Ta₄Si₃Ge (C2/m) by PET-MAD-S 1.6 (machine-learned potential) → B_0 155 GPa
Ruddlesden-Popper RuBa₂O₄ by DFT-HSE06 → mean density of states in a window of roughly ±0.2 eV centred on E_F 0.428 states/eV per atom
PtIrW₂ (I4/mmm) by DFT-PBEsol (remark: without LO-TO splitting) → highest optical phonon frequency at Γ 198 1/cm
TiSrBaS₄ (P2₁/m) by DFT-PBEsol → computed bandgap 2.07 eV
double perovskite cesium sodium yttrium fluoride by PET-OMat-S (machine-learned potential) → mean atomic volume 19.4 Å³ per atom
Rh₃K₃Te₅Se (Cm) by DFT-PBEsol (remark: doubtful) → m_e* 0.21 m_0
AlZnTi (Immm) by DFT-PBEsol → formation enthalpy -0.33 eV/atom
Ru₂LaP₂ (I4/mmm) by DFT-PBEsol → formation enthalpy -1.09 eV/atom
Pd3PtSn4 (Pm) by DFT-r2SCAN → mean density of states in a window of roughly ±0.2 eV centred on E_F 0.244 states/eV per atom
Ga₂SiTe (I4̄2d), [001] axis strained uniaxially by +1% by DFT-r2SCAN → mean atomic volume 25.9 Å³ per atom
IrKS₂ (P3̄m1) by PET-OMat-S (machine-learned potential) → formation enthalpy -0.71 eV/atom
GaAl₂Pt₃Y₆ (C2) by HSE03 → mean atomic volume 23.3 Å³ per atom
PtW (Pmma) by DFT-PBEsol → mean atomic volume 15.1 Å³ per atom
ZnBaBO₃F (P6̄), biaxially strained by +3% in the (112̄0) plane by RS-DDH → computed bandgap 6.80 eV [experimental value: unstrained ZnBaBO3F (P-6): optical gap = 5.56 eV (UV cut-off)]
SnAlNaTeSe₃ (P1) by DFT-r2SCAN → formation enthalpy -0.79 eV/atom
AlNiRuNb (I4̄m2), P = 8 GPa by DFT-HSE06 → computed bandgap 0.00 eV
BaSrTeBr2 (P2/m) by MACE-MPA-0+D3(BJ) (machine-learned potential) → VRH shear modulus G 7.13 GPa, aggregate Young's modulus Y (VRH) 18.68 GPa, ω_max(Γ) of the simulation cell 139.3 1/cm, formation energy referenced to the R3̄m phases of Sr₂TeBr₂ and Ba₂TeBr₂ 4.678 meV atom⁻¹, Hill-averaged Poisson ratio 0.310
MoYN₃ (Ama2), biaxially strained by +0.75% in the (010) plane by DFT-PBEsol (remark: doubtful) → mean clamped-ion dielectric constant 8.511, long-wavelength refractive index n_∞ averaged over polarisation directions 2.917
Sc₂CuPd (Fm3̄m), lattice fixed to that of PdCuAl₂ by DFT-PBEsol → mean density of states in a window of roughly ±0.2 eV centred on E_F 0.673 states/eV per atom, average Fermi velocity 4.986 10⁵ m/s
RuInTlH₆ (P312) by DFT-HSE06 → computed bandgap 2.28 eV
Al₄CO₄ (aluminium tetraoxycarbide) (I4̄) by DFT-PBEsol → B_0 124 GPa
AlBi₂Ca₂BO₈ (Cm) by HSE06+BSE → electron–hole binding energy of the lowest direct excitonic state 0.643 eV, E_opt (first bright exciton) 3.842 eV, n(589 nm) with excitonic effects 2.193
ZnBeSe₂ (R3̄m) by DFT-HSE06 (remark: without LO-TO splitting) → highest optical phonon frequency at Γ 369 1/cm
Al₂GaSb₃ (C222) by PET-OMAD-S (machine-learned potential) → mean atomic volume 28.9 Å³ per atom